Calculated properties

## monoclinic Ga2Al2N3Sb (space group Pm), on the lattice of Ga2Al2N3As
rSCAN results
near-Fermi-level density of states (DOS, window half-width ≈ 0.2 eV): 0.150 states/eV per atom

## orthorhombic ScNbB4 (space group Pmmm)
PBE results
cell volume per atom: 9.5 Å3/atom

## orthorhombic HfZr2VS8 (space group Amm2)
PBEsol results
spin polarization near the Fermi level: 89.58 %
largest single-site spin moment (m_max): 1.189 μ_B

## tetragonal K2CoF4 (space group I4/mmm), on the lattice of K2MnF4
PBEsol results
computed bandgap: 0.00 eV

## Mg2ZnO3 (space group P-3m1)
PBE0 results
computed bandgap: 5.39 eV

## Ba2SnTiO6 (space group P4/mmm)
PBE results
heat of formation: -2.62 eV/atom

## orthorhombic ZrGeTe4 (space group Cmc2_1), -2.4% uniaxial strain along [001]
PET-MAD-S 1.6+D3(BJ) (machine-learned potential) results
elastic strain energy: 2.993 meV per atom
uniaxial normal stress (compression negative): -1.371 GPa

## cubic SnCu3Hf4O12 (space group Im-3)
MACE-MPA-0 (machine-learned potential) results
remark: without LO-TO splitting
highest-frequency Γ mode without LO–TO splitting: 698 cm-1

## monoclinic NaCo2TlO4 (space group C2/m)
PBE+U results
cell volume per atom: 11.6 Å3/atom

## trigonal CaAl2Pb2 (space group P-3m1)
PBEsol results
near-Fermi-level density of states (DOS, window half-width ≈ 0.2 eV): 0.199 states/eV per atom
ħω_p (directional average): 2.834 eV
basal-plane Drude plasma energy ħω_p: 3.158 eV
mean ρ0 × λ over crystal directions: 42.04 10⁻¹⁶ Ω m²
ρλ figure of merit for basal-plane transport: 34.74 10⁻¹⁶ Ω m²
ρ × λ parallel to the c axis: 72.45 10⁻¹⁶ Ω m²

## orthorhombic In2TeS (space group Fmmm)
PET-OMat-S (machine-learned potential) results
cell volume per atom: 30.7 Å3/atom

## rhombohedral GaP (space group R-3m), -0.8% biaxial strain in the (10-10) plane
PBE results
frequency of the lowest Γ-point optical mode (negative values denote imaginary frequencies): 69.03 cm-1

## orthorhombic Ge2N2O (space group Cmc2_1)
PBEsol results
remark: without LO-TO splitting
highest-frequency Γ mode without LO–TO splitting: 881 cm-1

## TiVO4 (space group I-4m2)
PBE+U results
near-Fermi-level density of states (DOS, window half-width ≈ 0.2 eV): 0.607 states/eV per atom
spin polarization near the Fermi level: 100 %
largest single-site spin moment (m_max): 1.122 μ_B

## cubic LiNiAl2 (space group Fm-3m), at 8 GPa
LDA results
cell volume per atom: 11.3 Å3/atom

## trigonal V2SSe2Te (space group P3m1)
PBE+D3(BJ) results
heat of formation: -0.65 eV/atom

## VSnSe3S, sheet, -0.8% biaxial strain in its plane
PBE results
near-Fermi-level density of states (DOS, window half-width ≈ 0.2 eV): 0.435 states/eV per atom
spin polarization near the Fermi level: 59.23 %
largest single-site spin moment (m_max): 1.187 μ_B

## Nb2CO2, 2D sheet, -2% biaxial strain in its plane
r²SCAN results
work function φ: 5.82 eV

## orthorhombic TiVSi2 (space group Cmmm)
LAK results
remark: doubtful
mean carrier speed at the Fermi energy: 3.895 10⁵ m/s

## cubic HfNiSi (space group F-43m), +1.5% uniaxial strain along [001]
RPBE results
elastic strain energy: 2.313 meV per atom
uniaxial normal stress (compression negative): 2.914 GPa

## GaN, +0.75% biaxial strain in the (0001) plane
PET-OMat-S (machine-learned potential) results
frequency of the lowest Γ-point optical mode (negative values denote imaginary frequencies): 148.8 cm-1

## 1T-SnSe2, +3.6% shear strain between [1-100] and [0001]
HSE06@PBE results
computed minimum vertical band gap: 1.806 eV
expt.: unstrained SnSe2 (P-3m1): smallest direct gap 1.62 eV (optical measurement)

## Hf4ZrN5 (space group R-3m), -0.5% uniaxial strain along [11-20]
PBEsol results
near-Fermi-level density of states (DOS, window half-width ≈ 0.2 eV): 0.324 states/eV per atom
elastic strain energy: 0.306 meV per atom
uniaxial normal stress (compression negative): -1.685 GPa

## B1 AgF
PBEsol results
remark: without LO-TO splitting
highest-frequency Γ mode without LO–TO splitting: 193 cm-1
expt.: zone-centre TO phonon 5.1 THz (NaCl structure)

## cubic Li2AuBi (space group F-43m)
PBEsol results
cell volume per atom: 18.8 Å3/atom
expt.: volume 18.38 Å³/atom (diffraction)

## cubic BiSb (space group Fm-3m)
PET-OMAD-S (machine-learned potential) results
cell volume per atom: 31.2 Å3/atom

## monoclinic Ru2CoNiSi8 (space group P2/m), at 3 GPa
PBE results
near-Fermi-level density of states (DOS, window half-width ≈ 0.4 eV): 0.376 states/eV per atom

## trigonal CdZnTe2 (space group P3m1), -0.8% biaxial strain in the (0001) plane
PBE results
computed minimum vertical band gap: 0.602 eV

## Ga4TeSe2S (space group P3m1)
PBEsol+D3(BJ) results
hole effective mass mh* harmonically averaged over directions: 0.269 m_0

## orthorhombic WTi2VS8 (space group Cmm2), +1.2% biaxial strain in the (001) plane
PET-MAD-S 1.6 (machine-learned potential) results
cell volume per atom: 18.9 Å3/atom

## monoclinic GeSi2 (space group C2/m), +3% uniaxial strain along [100]
r²SCAN results
average electron effective mass: 0.22 m_0

## rhombohedral Li2TaOsO6 (space group R3)
PBEsol results
near-Fermi-level density of states (DOS, window half-width ≈ 0.2 eV): 0.309 states/eV per atom
spin polarization near the Fermi level: 35.77 %
largest single-site spin moment (m_max): 1.710 μ_B